Calculated properties

chalcopyrite CuBS$_2$(101)/cubic MgS(100) junction by r²SCAN+rVV10 -> work of separation per unit area 0.616 J/m², d$_{min}$ (film–substrate) 2.27 Å, dipole-induced potential shift at the interface 0.941 eV
hexagonal MoS$_2$(0001)/orthorhombic MgSiN$_2$(010) junction by r²SCAN+rVV10 -> work of separation per unit area 0.377 J/m², d$_{min}$ (film–substrate) 2.86 Å, dipole-induced potential shift at the interface -0.0173 eV
hexagonal Mg(0001)/orthorhombic PtGe(011) junction by r²SCAN+rVV10 -> work of separation per unit area 1.74 J/m², d$_{min}$ (film–substrate) 2.56 Å, ΔΦ (Mg relative to PtGe) -1.03 eV
trigonal SrMg$_2$N$_2$(0001) on rhombohedral Al$_2$O$_3$(0001) by r²SCAN+rVV10 with HSE06 band edges -> band offset VBM(SrMg$_2$N$_2$) − VBM(Al$_2$O$_3$) 4.56 eV, band offset CBM(SrMg$_2$N$_2$) − CBM(Al$_2$O$_3$) -0.691 eV
rhombohedral Bi$_2$Se$_3$(0001) on monoclinic ScTaO$_4$(010) by r²SCAN+rVV10 with HSE06 band edges -> band offset VBM(Bi$_2$Se$_3$) − VBM(ScTaO$_4$) 2.13 eV, band offset CBM(Bi$_2$Se$_3$) − CBM(ScTaO$_4$) -3.44 eV
Fm-3m TiC(100) on Fm-3m SnF3(100) by r²SCAN+rVV10 (remark: this method failed a lab check: work of separation) -> work of separation per unit area 1.17 J/m²
Ni$_2$LuB$_2$C in I4/mmm by r²SCAN -> calculated band gap E$_g$ 0.0 eV; vs observed: band gap 0 eV (a metal, no gap)
monoclinic AsS$_2$(100) on orthorhombic Ta$_3$N$_5$(001) by r²SCAN+rVV10 with HSE06 band edges -> band offset VBM(AsS$_2$) − VBM(Ta$_3$N$_5$) -0.0753 eV, band offset CBM(AsS$_2$) − CBM(Ta$_3$N$_5$) -0.259 eV
rock-salt HoAs(100) deposited on rock-salt MgO(100) by r²SCAN+rVV10 with HSE06 band edges (remark: this method failed a lab check: a barrier's change between two metals on one substrate; 4f levels left out) -> φ$_{Bn}$ 2.86 eV, φ$_{Bp}$ 3.84 eV
Fm-3m GeTe(111) on P-3m1 SrZn2P2(0001) by r²SCAN+rVV10 -> work of separation per unit area 0.610 J/m², d$_{min}$ (film–substrate) 2.47 Å, dipole-induced potential shift at the interface -0.518 eV
rock-salt InTe(100) deposited on ferroelectric orthorhombic ZrO$_2$(110), lattice match 3 by r²SCAN+rVV10 with HSE06 band edges (remark: this method failed a lab check: a barrier's change between two metals on one substrate) -> φ$_{Bn}$ 1.87 eV, φ$_{Bp}$ 3.63 eV
monoclinic In$_6$S$_7$(001) on rhombohedral TlSbTe$_2$(0001) by r²SCAN+rVV10 with HSE06 band edges -> band offset VBM(In$_6$S$_7$) − VBM(TlSbTe$_2$) -0.757 eV, band offset CBM(In$_6$S$_7$) − CBM(TlSbTe$_2$) -0.163 eV
interface of β-Al$_{0.25}$In$_{0.25}$Ga$_{1.5}$O$_3$ with β-Ga$_2$O$_3$, (001) orientation, at the in-plane lattice constant of β-Al$_{0.25}$In$_{0.25}$Ga$_{1.5}$O$_3$ by a dielectric-dependent hybrid with spin–orbit coupling (remark: this method failed a lab check: barrier for holes) -> band offset VBM(β-Al$_{0.25}$In$_{0.25}$Ga$_{1.5}$O$_3$) − VBM(β-Ga$_2$O$_3$) 0.00568 eV
WSi$_2$N$_4$/ZrS$_3$ vdW heterojunction by r²SCAN+rVV10 with HSE06 band edges -> band offset CBM(WSi$_2$N$_4$) − CBM(ZrS$_3$) 1.63 eV
interface of In$_{0.625}$Al$_{0.375}$As$_{0.1875}$P$_{0.8125}$ with In$_{0.75}$Ga$_{0.25}$As$_{0.375}$P$_{0.625}$, (001) orientation, at the in-plane lattice constant of InP by HSE06 with spin–orbit coupling -> band offset CBM(In$_{0.75}$Ga$_{0.25}$As$_{0.375}$P$_{0.625}$) − CBM(In$_{0.625}$Al$_{0.375}$As$_{0.1875}$P$_{0.8125}$) -0.529 eV, band offset VBM(In$_{0.625}$Al$_{0.375}$As$_{0.1875}$P$_{0.8125}$) − VBM(In$_{0.75}$Ga$_{0.25}$As$_{0.375}$P$_{0.625}$) -0.224 eV, calculated energy gap of In$_{0.625}$Al$_{0.375}$As$_{0.1875}$P$_{0.8125}$ 1.79 eV, calculated energy gap of In$_{0.75}$Ga$_{0.25}$As$_{0.375}$P$_{0.625}$ 1.03 eV
Cu2CdIn2Se5 in C2221 by r²SCAN -> calculated band gap E$_g$ 0.1 eV